DFT results

[PBE0] GeSi2 (space group I-4m2), under uniaxial strain of -2.4% in the [001] direction: calculated band gap = 1.38 eV
[r²SCAN+SOC] ordered Ba0.8Ca0.2Se (space group R-3m), constrained to the Ba4CaTe5 lattice: calculated band gap = 2.44 eV
[vdW-DF3-opt1] ZnSnP2 (space group P-4m2), -2% isotropic strain within the (001) plane: calculated band gap = 0.46 eV [experimental value: unstrained ZnSnP2 (chalcopyrite, I-42d): band gap 1.64 eV (photoelectrochemical measurement)]
[HSE06] LaPt2As2 (space group I4/mmm): calculated band gap = 0.00 eV
[HISS] Mn4S3Se (space group Cm), on the lattice of Cd4S3Se: calculated band gap = 2.27 eV
[r²SCAN0] ordered InAs0.4Sb0.6 (space group R3m), +1.5% isotropic strain within the (11-20) plane: calculated band gap = 0.35 eV [experimental value: unstrained InAs0.4Sb0.6 (alloy, F-43m): optical gap 0.1 eV (298 K, approximate composition of gap minimum; may be raised by Moss-Burstein shift, optical absorption)]
[optPBE-vdW] Zr4PdAg (space group Cmmm): calculated band gap = 0.00 eV
[HISS] CdRh2Al (space group Fm-3m), constrained to the CdRh2In lattice: calculated band gap = 0.00 eV
[HISS] RuZn6 (space group Fm-3m): calculated band gap = 0.00 eV
[WC] TiAsH (space group F-43m): calculated band gap = 0.00 eV
[PBEsol] K3Na6As2P (space group Immm), +3% biaxial strain in the (010) plane: calculated band gap = 0.45 eV
[HSE06] Pb2O3 (space group P21/c), P = 4 GPa: calculated band gap = 2.04 eV
[PBEsol] Fe5Sn (space group P-3m1): calculated band gap = 0.00 eV
[GW (G0W0@PBE)] Rb2HgSe2 (space group I4/mmm): calculated band gap = 3.35 eV
[SCAN] Cu3SbS4 (space group P-43m): calculated band gap = 0.00 eV [experimental value: Cu3SbS4 (famatinite, I-42m): band gap 0.74 eV (298 K)]
[DD-RSH-CAM] AuAlSe2 (space group Pccm): calculated band gap = 3.05 eV
[evGW@r²SCAN] Sn2PtS4Se2 (space group C2/m), +0.5% isotropic strain within the (100) plane: calculated band gap = 1.51 eV
[MN12-L] B2NP (space group P3m1): calculated band gap = 0.23 eV
[HSE06] Nb2TiMo (space group Fm-3m): calculated band gap = 0.00 eV
[PBEsol+DMFT] Ba2CoAuN (space group P4/mmm), P = 3 GPa: calculated band gap = 0.00 eV
[PBE0-1/3] ordered Ba0.2Sr0.8O (space group C2/m): calculated band gap = 5.88 eV
[PBEsol] TaV2MoS6 (space group R3), at 5 GPa: calculated band gap = 0.00 eV
[r²SCAN+D3(BJ)] GeSiC (space group Imm2): calculated band gap = 0.00 eV
[HSE06] CrCuTe4 (space group P2/m), -3% isotropic strain within the (100) plane: calculated band gap = 0.00 eV
[r²SCAN+rVV10] NiWF6 (space group R-3): calculated band gap = 0.55 eV
[HSE06] Sn3SeTe2 (space group P3m1): calculated band gap = 0.35 eV
[SOGGA] NiPt5Cu4Ga2 (space group C2/m), at 12 GPa: calculated band gap = 0.00 eV
[M08-SO] Ag2ZrCl6 (space group R-3), -2% biaxial strain in the (0001) plane: calculated band gap = 6.86 eV
[LDA] Al2In2PAsSb2 (space group Fmm2), -1% uniaxial strain along [100] (remark: doubtful: the gap is so narrow that the bands may be crossed or inverted): calculated band gap = 0.07 eV
[LDA] SrLi6F8 (space group R-3): calculated band gap = 7.27 eV
[r2SCAN] SnGeSi4 (space group P3m1): calculated band gap = 0.35 eV
[r²SCAN+D3(BJ)-ATM] Na3ScP2O8 (space group C2/m): calculated band gap = 4.85 eV